Simulation summary

compound; symmetry; functional; remark; formation energy [eV/atom]; observed
Ti2ZrTa2Si5; R3m, No. 160; PBE+SOC; doubtful: it includes the strain energy of another functional's geometry; -0.3; -
Pt2Pd2GeSi3; Pm; WC; doubtful: it includes the strain energy of another functional's geometry; -0.6; -
LiMn2O3; C2/c; GGA-PBEsol; not the ground state; -1.6; -
KYZn6P5; I4mm; GGA-PBE; -; -0.3; -
Pt2InSb; Pmn21, No. 31; GGA-PBEsol; -; -0.4; -
ordered Ga0.125Al0.875N; P3m1, No. 156; GGA-PBE; doubtful: it includes the strain energy of another functional's geometry; -1.2; -
BaV2Sb2O7; R32; PBE+U; -; -2.3; -
InB2N3; Cmcm, No. 63; rev-vdW-DF2; -; -0.4; -
MoAsBr; P-6m2, No. 187; PET-OMat-S (machine-learned potential); doubtful: it includes the strain energy of another functional's geometry; 0.0; -
Ba2YInSe5; Cmc21, No. 36; DFT-LDA; doubtful: it includes the strain energy of another functional's geometry; -1.8; -
ZnSnN2 (zinc tin nitride); R-3m, No. 166; r2SCAN meta-GGA; doubtful: it includes the strain energy of another functional's geometry; 0.2; -
Sn2Si4C5Ge; Pm, No. 6; GGA-PBE; -; 0.3; -
PbCdSe2; Cm, No. 8; r2SCAN+rVV10; doubtful: it includes the strain energy of another functional's geometry; -0.6; -
Y4Bi2NbSbSe14; C2/m, No. 12; GGA-PBEsol; doubtful: it includes the strain energy of another functional's geometry; -0.9; -
RuCuAl2; Amm2, No. 38; GGA-PBE; doubtful: it includes the strain energy of another functional's geometry; -0.5; -
RuCo2MnNi4; P-4m2, No. 115; GGA-PBE; doubtful: it includes the strain energy of another functional's geometry; 0.0; -
Sn3SiO8; Pmmm; BLYP; doubtful: it includes the strain energy of another functional's geometry; -1.5; -
Pb2ZrTiO6 (PZT 50/50); P4mm, No. 99; rSCAN; doubtful: it includes the strain energy of another functional's geometry; -2.6; -
dyscrasite (Ag3Sb); Pmm2, No. 25; GGA-PBE; -; 0.1; formation enthalpy -0.5199 kJ/mol (powder, EMF)
ordered In0.5Ga0.5Se; P63mc, No. 186; DFT-LDA; -; -0.5; -
KNbCl6; P21; MS2; doubtful: it includes the strain energy of another functional's geometry; -1.6; -
CsGdZnTe3; P21/m, No. 11; PBE+U; -; -1.3; -
Cs4GaVP4; I222; GGA-PBE; -; -0.6; -
NiSb (nickel antimonide); Fm-3m, No. 225; PW91; -; 0.0; NiSb (P63/mmc): formation enthalpy -65.3 kJ/mol
ordered Hf0.5Zr0.5N; Cm, No. 8; GGA-PBE; -; -1.8; -
TlAlPAs; P3m1; PET-OMAD-S (machine-learned potential); -; -0.1; -
GeSiCSn; Pmm2, No. 25; rev-vdW-DF2; doubtful: it includes the strain energy of another functional's geometry; 0.5; -
3C-silicon carbide; F-43m, No. 216; GGA-PBE; -; -0.3; formation enthalpy -65.3 kJ/mol (cubic, beta, 298.15 K)
Ba2HfReO6; P4/mmm; DFT-LDA; doubtful: it includes the strain energy of another functional's geometry; -3.1; -
Sc6BiSb; P-6m2, No. 187; GGA-PBE; -; -0.4; -
PdPtGaAl; P4mm, No. 99; GGA-PBEsol; -; -0.7; -
AlRe3; R-3m, No. 166; MACE-MPA-0 (machine-learned potential); -; 0.1; -